First-principles data

According to PET-MAD-S 1.6+D3(BJ) (machine-learned potential), PtS2Cl2 (C2/m, No. 12) (under uniaxial strain of +2.4% in the [010] direction) (remark: without LO-TO splitting) has an ω_max(Γ) of 438 cm⁻¹.
At the rVV10+SOC level, Cd3Sc3P3SeS2 (Cm, No. 8) shows a formation enthalpy of -0.88 eV per atom.
At the LAK level, Pb4CGe3 (P-4m2, No. 115) ((001) in-plane biaxial strain of +1.5%) shows an electronic DOS in a window of about ±0.2 eV centered on the Fermi energy of 0.230 states/eV per atom.
According to MACE-MPA-0 (machine-learned potential), TaW2Ti (Imm2, No. 44) has a VRH shear modulus G of 86.61 GPa, an isotropic Young's modulus in the Voigt–Reuss–Hill (VRH) scheme of 231.0 GPa, a VRH Poisson's ratio of 0.334, an aggregate compressional wave velocity V_P of 4.829 km/s, an aggregate shear-wave velocity V_S of 2.412 km/s and a Debye temperature Θ_D from the average sound velocity of 315.6 K.
According to r2SCAN meta-GGA, BaMgB2O5 (C2) (+0.5% biaxial strain in the (100) plane) has a total energy per atom referenced to zero strain of 0.226 meV atom⁻¹ and a mean in-plane normal stress in the tension-positive convention of 0.545 GPa.
At the PBEsol0 level, scandium oxysulfide (P-3m1, No. 164) shows a calculated E_g (direct) of 4.572 eV.
At the rVV10 level, NbPt2S2Se4 (P3m1, No. 156) shows a volume per atom of 21.6 Å^3/atom.
At the AM05 level, bismuth niobate (Cmc21, No. 36) ((001) in-plane biaxial strain of +2%) shows a calculated band gap of 2.15 eV. In experiments on unstrained BiNbO4 (phase not stated), the band gap is 2.6 eV.
At the rVV10 level, 3R-molybdenum disulfide (+3.6% shear, axes [1-100] and [0001]) shows a calculated band gap of 0.82 eV.
According to HSE06 hybrid DFT, LaZn2Ge2 (P-3m1, No. 164) (remark: without LO-TO splitting) has an ω_max(Γ) of 198 cm⁻¹.
According to HISS, InAl4P4N (R3m, No. 160) has a calculated E_g (direct) of 0.871 eV.
At the MS-B86bl level, CaCu2As2 (P-3m1, No. 164) shows a volume per atom of 19.4 Å^3/atom.
According to B3LYP, Al3NbO7 (Cmcm) (remark: without LO-TO splitting) has an ω_max(Γ) of 1114 cm⁻¹.
According to PET-OMAD-S (machine-learned potential), CaIr2SiPb (I4mm, No. 107) (in the unit cell of CaIr2SiGe) has a lowest q = 0 optical phonon frequency ν_opt (minus sign if imaginary) of 92.97 cm⁻¹.
At the rev-vdW-DF2 level, trigonal selenium ((10-10) in-plane biaxial strain of -2%) shows a lowest q = 0 optical phonon frequency ν_opt (minus sign if imaginary) of 125.8 cm⁻¹, a direction-averaged lattice contribution to the thermal conductivity at room temperature of 2.652 W/(m K), a lattice thermal conductivity perpendicular to the c axis at room temperature of 1.714 W/(m K), a phonon thermal conductivity along the c-axis at room temperature of 4.530 W/(m K) and a mean phonon thermal conductivity κ_ph at room temperature, excluding phonon-isotope scattering of 2.700 W/(m K). As measured, unstrained Se (P3121) has a thermal conductivity of 2 W/(m K) (298 K) and a thermal conductivity of 4.52 W/(m K) (along c, 300 K, compiled reference value). As measured, unstrained Se (gray (trigonal), P3121) has a thermal conductivity of 1.31 W/(m K) (in the basal plane, 298 K).
At the HSE06 hybrid DFT level, KAgSiF6 (P312, No. 149) (in the unit cell of RbAgSiF6) shows a calculated E_g (direct) of 5.341 eV.
According to DFT (PBEsol), HfTi3CN2 (Imm2) has an electrical resistivity at 300 K of 44.8 uOhm cm.
According to DFT (PBEsol), CsZnSb (P63/mmc) has a lowest q = 0 optical phonon frequency ν_opt (minus sign if imaginary) of 35.07 cm⁻¹, a direction-averaged lattice contribution to the thermal conductivity at room temperature of 1.931 W/(m K), a lattice thermal conductivity perpendicular to the c axis at room temperature of 2.394 W/(m K) and a mean phonon thermal conductivity κ_ph at room temperature, excluding phonon-isotope scattering of 1.962 W/(m K).
At the HSE03 level, ScGa2 (P6/mmm) shows a volume per atom of 17.6 Å^3/atom. When ScGa2 (Imma) is measured, the volume is 18.06 Å³/atom (diffraction).
At the DFT-LDA level, cubic spinel zinc germanate (Fd-3m, No. 227) (remark: doubtful: it includes the strain energy of another functional's geometry) shows a formation enthalpy of -1.82 eV per atom.
At the DFT (PBEsol) level, ordered In0.2Al0.8P0.6As0.4 (R3m, No. 160) shows a volume per atom of 22.3 Å^3/atom.
According to r2SCAN meta-GGA, MnCdZnO3 (P-3m1, No. 164) (in the unit cell of MgCdZnO3) (remark: without LO-TO splitting) has an ω_max(Γ) of 536 cm⁻¹.
According to evGW0@r2SCAN, AlBN2 (R3m, No. 160) has a calculated E_g (direct) of 5.504 eV.
At the PET-MAD-S 1.6 (machine-learned potential) level, Ti6TaAlC4 (P-6m2, No. 187) (remark: without LO-TO splitting) shows an ω_max(Γ) of 632 cm⁻¹.